DFT results

According to r²SCAN, a neutral Ni-site vacancy in Hf4NiAl (space group P4/mcc, #124) (24-atom cell) has a density of states within about 0.4 eV of the Fermi level of 1.102 states/eV per atom.
At the GGA-PBEsol level, the (11-20) surface of SrMgAu2Ge2 (space group P-3m1) (8.9 Å film) shows a work function of 3.9 eV.
According to MS-PBEl, substitutional Nb on the Hf site in Be2Hf (space group P6/mmm, #191) (1 in 12) has a density of states within about 0.4 eV of the Fermi level of 0.532 states/eV per atom.
At the GGA-PBEsol level, substitutional W on the Al site in Heusler TiCo2Al (space group Fm-3m, #225) (1 in 8) shows a substitution energy of 2.5 eV.
According to r2SCAN+rVV10, substitutional Rh on the Ga site in hexagonal YGaO3 (space group P6_3cm, #185) (1 in 6) has a net spin moment of the cell of 2 μB and a largest spin moment on one atom of 1.141 μB.
According to r2SCAN-L, Cr2Pd3Pt3 (space group Fmmm) has a density of states within about 0.4 eV of the Fermi level of 1.152 states/eV per atom, a spin polarisation near the Fermi level of 46.59 % and a largest spin moment on one atom of 2.915 μB.
At the r²SCAN level, the (10-10) surface of Nb2NiAl3 (space group P63/mmc) (4.4 Å film) shows a surface energy of 2.2 J/m2.
According to LDA, orthorhombic CuGeO3 (space group Pmma, #51) (remark: not the ground state) has a largest spin moment on one atom of 0.000 μB.
At the HSE level, Ga6P2AsSb3 (space group P3m1, #156) shows a theoretical gap between filled and empty levels of 0.078 eV.
According to r²SCAN, neutral Ar in an interstitial position in CdIn2GeN4 (space group I-42m, #121) (32-atom cell, from the pure elements) has a defect formation energy of 7.7 eV.
According to r²SCAN, the (010) Y4CoAg surface (space group C2/c, #15) (12.1 Å film) has a work function of 3.2 eV.
At the HSE06@PBE level, a film, in (001) orientation, of KHgSe (about 7 Å thick (on the ordered crystal's own axes), with Tl for the outermost K) shows a theoretical smallest direct gap of 0.953 eV.
At the WC level, TaNbCN (space group P3m1, #156) shows a density of states within about 0.4 eV of the Fermi level of 0.508 states/eV per atom.
At the rev-vdW-DF2 level, NiO (space group I4/mmm) (remark: doubtful) shows a shear modulus (Hill average) of 51.32 GPa, a Young's modulus (Hill average) of 140.0 GPa and a Poisson's ratio (Hill average) of 0.364. As measured, NiO (Fm-3m) has a shear modulus of 84 GPa (298 K, fully dense) and a Young's modulus of 231.9 GPa (single crystal, 298 K). As measured, NiO (trigonal, R-3m) has a Poisson's ratio of 0.278 (single crystal, 296 K, Hill average from single-crystal constants, ultrasonic pulse).
According to GGA-PBEsol, the (100) K2MgGeSe4 surface (space group I-42m, #121) (11.9 Å film) has a surface energy of 0.2 J/m2.
According to r2SCAN+rVV10, a neutral Al-site vacancy in La3FeAl3Si2 (space group P31m, #157) (27-atom cell) has a density of states within about 0.4 eV of the Fermi level of 0.460 states/eV per atom, a spin polarisation near the Fermi level of -5.52 %, a net spin moment of the cell of 6.38 μB and a largest spin moment on one atom of 2.558 μB.
According to HSE, a neutral Rh-site vacancy in MgRh4Ge6 (space group I-42m, #121) (33-atom cell) has a density of states within about 0.4 eV of the Fermi level of 0.218 states/eV per atom.
According to r²SCAN, the (10-10) Fe2Co surface (space group P-3m1, #164) (3.4 Å film) (remark: doubtful) has a net moment of 2.6 μB/atom.
At the GGA-PBEsol level, a neutral Al-site vacancy (site 2 of 2) in V12MnAl3 (space group Pmmm, #47) (32-atom cell) shows a density of states within about 0.4 eV of the Fermi level of 1.216 states/eV per atom.
According to GGA-PBEsol, substitutional Zn on the In site in In2SnTe (space group I-42d, #122) (1 in 16) has a substitution energy of 0.4 eV.
At the r²SCAN level, Sr2CaMgCu4P4 (space group C2/m, #12) shows a density of 4.572 g/cm³, a mean distance to the nearest neighbour of 2.547 Å, a lattice constant a of 17.36 Å, a lattice constant b of 4.037 Å, a lattice constant c of 6.985 Å and a β of the conventional cell of 113.5 °.
According to PET-OMat-S (machine-learned potential), substitutional As on the Se site (site 3 of 4) in ordered Hf0.75Ti0.25SeTe (space group P3m1, #156) (1 in 12) (remark: doubtful: it includes the strain energy of another functional's geometry) has a substitution energy of 1.6 eV.
At the CHGNet 0.3.0 (machine-learned potential) level, Ti2VO6 (space group Pnnm) shows a bulk modulus of 106 GPa.
According to PET-MAD-S 1.6 (machine-learned potential), ScGe2 (space group P21/m) has a bulk modulus of 81 GPa.
According to r²SCAN, inverse Heusler Mn2FeAl has a net moment of 2.3 μB/atom.
According to GGA-PBEsol, substitutional Bi on the Se site (site 1 of 2) in MgGaAlSe2Te2 (space group P1, #1) (1 in 10) has a net spin moment of the cell of 1 μB and a largest spin moment on one atom of 0.257 μB.
According to HSE, substitutional Fe on the Ni site in Ir2CoNiAl4 (space group P4/mmm, #123) (1 in 4) has a density of states within about 0.4 eV of the Fermi level of 0.191 states/eV per atom, a spin polarisation near the Fermi level of 20.96 %, a net spin moment of the cell of 4.227 μB and a largest spin moment on one atom of 1.399 μB.
At the r2SCAN+D3(BJ) level, Nb3TeSe (space group Fmm2) shows a mean distance from Se to its 5 nearest neighbours of 2.700 Å.
At the HSE level, the (11-20) CoPdGe2Si2 surface (space group R3m, #160) (4.0 Å film) shows a work function of 4.6 eV.
According to r²SCAN, ordered Ni4Zn0.5Hg2.5Ge (space group Amm2, #38) has a mean distance from Hg to its 12 nearest neighbours of 2.800 Å.
According to r²SCAN, substitutional Ir on the Fe site in L12 FePd3 (space group Pm-3m, #221) (1 in 8) has a density of states within about 0.4 eV of the Fermi level of 0.784 states/eV per atom, a spin polarisation near the Fermi level of -49.24 % and a largest spin moment on one atom of 3.610 μB.
At the GGA-PBEsol level, melilite-type Sr2ZnGe2OS6 shows a bulk modulus of 49 GPa.